compound; symmetry; case; experiment; method; remark; result
Na3As; Fm-3m, No. 225; under uniaxial strain of -1% in the [110] direction; unstrained Na3As (P63/mmc): volume 25.17 Å³/atom (diffraction); DFT (PBEsol); -; volume 22 Å^3/atom
YSc2N3; P-3m1; -; -; PET-OMAD-S (machine-learned potential); -; C44 148.8 GPa
Zr4VN5; R-3m, No. 166; -; -; TPSS; -; mean density of states in a window of roughly ±0.2 eV centred on EF 0.449 states/eV per atom
NiCu5Al2; R-3m, No. 166; -1% equibiaxial strain in (11-20); -; DFT (PBEsol); -; "mean density of states in a window of roughly ±0.2 eV centred on EF 0.310 states/eV per atom; energy relative to the unstrained structure 2.535 meV per atom; ⟨σ∥⟩ (tension positive) -3.273 GPa"
MnFe2Pt; P3m1; on the lattice of MnFe2Co; -; WC; doubtful; computed bandgap 0.0 eV
Mo6SbS8; R-3, No. 148; +4.5% equibiaxial strain in (0001); -; DFT-LDA; -; "mean density of states in a window of roughly ±0.4 eV centred on EF 0.501 states/eV per atom; energy relative to the unstrained structure 31.45 meV per atom; ⟨σ∥⟩ (tension positive) 5.729 GPa"
HfNbAlC; P-3m1, No. 164; in the unit cell of TiNbAlC; -; DFT-LDA; -; mean density of states in a window of roughly ±0.2 eV centred on EF 0.333 states/eV per atom
Ni2In-type MnNiGe; -; under uniaxial strain of -3% in the [1-100] direction; -; MACE-MPA-0 (machine-learned potential); -; "energy relative to the unstrained structure 7.564 meV per atom; longitudinal stress in uniaxial tension (+) or compression (−) -6.427 GPa"
B4P2AsSb; Pmm2, No. 25; under uniaxial strain of +1% in the [001] direction; -; GFN1-xTB (tight binding); -; lowest ω_opt(Γ) (< 0 if imaginary) 114.5 cm⁻¹
beta-tridymite SiO2; -; -3% equibiaxial strain in (11-20); unstrained SiO2 (P63/mmc): volume 15.23 Å³/atom (diffraction); PBE+D3(BJ); -; volume 17 Å^3/atom
Ta3Zn; Pmm2, No. 25; -; -; DFT (PBEsol); -; volume 17 Å^3/atom
ordered Na0.25Rb0.75H; Pmmm, No. 47; under uniaxial strain of +0.5% in the [010] direction; -; DFT-LDA; -; electron effective mass 0.44 m₀
BiSbSe2Te; R3m; -; -; MACE-MPA-0+D3(BJ) (machine-learned potential); -; volume 29 Å^3/atom
CuFeCoAu; Pmm2, No. 25; -0.8% equibiaxial strain in (001); -; DFT (PBE); -; "unit cell dimension a 2.960 Å; unit-cell edge length b 3.001 Å; cell parameter along the c axis 6.047 Å; D_calc 11.60 g/cm^3; mean nearest-neighbour distance 2.521 Å; minimum first-shell distance around Au 2.690 Å"
cubic perovskite CsTlCl3; Fm-3m, No. 225; uniaxial strain ∥ [111]: +3%, transverse dimensions constant; -; DFT-LDA; -; "mean nearest-neighbour distance 2.844 Å; minimum first-shell distance around Cs 3.728 Å; longest Cs–neighbour distance in the first coordination sphere 4.083 Å"
WNbSe2Te2; P3m1, No. 156; -; -; DFT (PBEsol); doubtful; mean density of states in a window of roughly ±0.4 eV centred on EF 0.455 states/eV per atom